{"compound": "SnSi2Ge3", "space_group": "P3m1, trigonal", "system": "+1% biaxial strain in the (0001) plane, other dimensions held", "method": "r2SCAN", "E_strained − E_unstrained [meV/atom]": 2.386, "average of the two in-plane principal stresses (tension taken as positive) [GPa]": 1.718}
{"compound": "MnVN", "space_group": "I41md, tetragonal", "method": "PBE", "remark": "doubtful", "a [angstrom]": 3.977, "unit-cell parameter c [angstrom]": 7.760, "ρ_calc [g/cm^3]": 6.489, "mean nearest-neighbour distance [angstrom]": 1.929, "minimum distance from Mn to its nearest neighbors [angstrom]": 1.953, "longest Mn bond length in the first coordination shell [angstrom]": 1.988}
{"compound": "H3AlO3", "space_group": "P212121, orthorhombic", "method": "PBE", "calculated E_g (direct) [eV]": 5.708}
{"compound": "ScMg4Ca", "space_group": "P-6m2, hexagonal", "method": "revPBE", "mean atomic volume [Å3/atom]": 26.3}
{"compound": "BaSrTi2O6 (BST50)", "space_group": "Pm, monoclinic", "system": "+2.4% biaxial strain in the (100) plane", "method": "HSEsol", "calculated band gap [eV]": 3.24, "experiment": "Ba0.5Sr0.5TiO3 (alloy, Pm-3m): optical gap 3.05 eV (film, spin-coated at 5500 rpm on Si, annealed at 850 C, Tauc plot from reflectance)"}
{"compound": "MoWN2", "space_group": "P-3m1, trigonal", "method": "PBEsol", "a [angstrom]": 2.832, "unit-cell parameter c [angstrom]": 5.694, "ρ_calc [g/cm^3]": 12.92, "mean nearest-neighbour distance [angstrom]": 2.166}
{"compound": "Ge3C", "space_group": "P63mc, hexagonal", "method": "LDA", "density of states N(E) averaged over approximately E_F ± 0.2 eV [states/eV per atom]": 0.177}
{"compound": "wurtzite InAs", "space_group": "P63mc", "method": "PBEsol", "remark": "without LO-TO splitting", "highest-frequency Γ mode without LO–TO splitting [1/cm]": 211, "experiment": "InAs (P63mc): highest zone-centre phonon 217.2 cm⁻¹ (nanostructure, 78 K, Raman scattering)"}
{"compound": "Mg2SiGeO6", "space_group": "R3, rhombohedral", "system": "+0.5% biaxial strain in the (0001) plane", "method": "rigid-ion Morse (force field)", "E_strained − E_unstrained [meV/atom]": 0.727, "average of the two in-plane principal stresses (tension taken as positive) [GPa]": 2.405}
{"compound": "LiPbI3 (lithium lead iodide)", "space_group": "Pm-3m, cubic", "method": "PET-OMAD-S (machine-learned potential)", "G_Hill [GPa]": 5.30, "Young's modulus E in the Hill approximation [GPa]": 14.42, "elastic tensor component C11 [GPa]": 43.94, "elastic tensor component C12 [GPa]": 3.84, "elastic tensor component C44 [GPa]": 1.17, "ν (Hill average)": 0.360}
{"compound": "Fe2CuNi5", "space_group": "Pmmm", "system": "+1% biaxial strain in the (001) plane", "method": "PW91", "net magnetization [μB/atom]": 1.12}
{"compound": "Mg2ZnSSe2", "space_group": "I-4m2", "method": "PBE", "remark": "without LO-TO splitting", "highest-frequency Γ mode without LO–TO splitting [1/cm]": 327}
{"compound": "LaYSiGeO7", "space_group": "P1, triclinic", "system": "+3.6% biaxial strain in the (010) plane", "method": "PBEsol", "mean atomic volume [Å3/atom]": 14.6}
{"compound": "β-germanium nitride", "space_group": "P63/m, hexagonal", "method": "r2SCAN", "heat of formation [eV/atom]": -0.16, "experiment": "Ge3N4 (phase not stated): formation enthalpy -61.9 kJ/mol, or -0.0917 eV/atom (298 K)"}
{"compound": "V2Ta3Hf2C7", "space_group": "R3m, rhombohedral", "system": "-1.2% biaxial strain in the (0001) plane", "method": "MACE-MPA-0 (machine-learned potential)", "mean atomic volume [Å3/atom]": 10.8}
{"compound": "Si2AsP", "system": "nanosheet, +1% biaxial strain in its plane", "method": "AM05", "ionization potential (IP) [eV]": 5.44}
{"compound": "TiCe", "space_group": "R-3m, rhombohedral", "system": "on the lattice of CeHf", "method": "PBEsol", "calculated band gap [eV]": 0.00}
{"compound": "ZnCdMg2O4", "space_group": "Pm, monoclinic", "system": "+2.25% shear strain between [001] and [010]", "method": "HSE06@PBE", "calculated E_g (direct) [eV]": 2.734}
{"compound": "ScTaO4 (scandium tantalate)", "space_group": "Cmc21, orthorhombic", "method": "SevenNet-0 (machine-learned potential)", "remark": "without LO-TO splitting", "highest-frequency Γ mode without LO–TO splitting [1/cm]": 925}
{"compound": "WNbS3Se", "space_group": "C2/m, monoclinic", "method": "PBE+D3(BJ)", "mean atomic volume [Å3/atom]": 18.7}
{"compound": "GaLi2", "space_group": "P-62m, hexagonal", "method": "r2SCAN", "remark": "doubtful", "density of states N(E) averaged over approximately E_F ± 0.2 eV [states/eV per atom]": 0.271}
{"compound": "Ni6BSi2", "space_group": "P-62m, hexagonal", "method": "AM05", "density of states N(E) averaged over approximately E_F ± 0.2 eV [states/eV per atom]": 0.446}
{"compound": "ScGe2InTe5", "space_group": "P3m1, trigonal", "system": "at 4 GPa", "method": "rev-vdW-DF2", "a [angstrom]": 4.016, "unit-cell parameter c [angstrom]": 17.15, "ρ_calc [g/cm^3]": 6.537, "mean nearest-neighbour distance [angstrom]": 2.832, "minimum distance from Ge to its nearest neighbors [angstrom]": 2.765, "longest Ge bond length in the first coordination shell [angstrom]": 2.773}
{"compound": "AlScN2", "space_group": "C2/m, monoclinic", "system": "+2% biaxial strain in the (001) plane", "method": "HSE06", "calculated E_g (direct) [eV]": 2.728}
{"compound": "ZnHgSTe", "space_group": "R3m, rhombohedral", "method": "Stillinger-Weber (force field)", "remark": "without LO-TO splitting", "highest-frequency Γ mode without LO–TO splitting [1/cm]": 406}
{"compound": "In4P2AsSb", "space_group": "R3m, rhombohedral", "method": "GFN1-xTB (tight binding)", "mean atomic volume [Å3/atom]": 28.6}
{"compound": "PbSn3Ga4", "space_group": "I-42m, tetragonal", "method": "RPBE", "remark": "doubtful", "density of states N(E) averaged over approximately E_F ± 0.2 eV [states/eV per atom]": 0.490}
{"compound": "BiRuO3", "space_group": "R3c", "system": "+1.2% uniaxial strain along [0001]", "method": "r2SCAN", "average lateral strain [%]": -0.254}
{"compound": "ZnMgSe2", "space_group": "P63mc, hexagonal", "method": "PBEsol+D3(BJ)", "harmonic mean of the directional hole effective masses [m0]": 0.352, "G_Hill [GPa]": 16.56, "Young's modulus E in the Hill approximation [GPa]": 45.31, "elastic tensor component C11 [GPa]": 81.27, "elastic tensor component C12 [GPa]": 48.36}
{"compound": "WSeTe", "system": "nanosheet, +2% biaxial strain in its plane", "method": "PBE", "remark": "without LO-TO splitting", "highest-frequency Γ mode without LO–TO splitting [1/cm]": 267}
{"compound": "Nb2TaAsO10", "space_group": "Pm, monoclinic", "system": "-3% uniaxial strain along [010]", "method": "r2SCAN", "electron effective mass m* [m0]": 0.77}
{"compound": "Nb2BiK3O9", "space_group": "P4mm, tetragonal", "system": "+2.4% biaxial strain in the (001) plane", "method": "PBE", "remark": "doubtful", "E_strained − E_unstrained [meV/atom]": 15.14}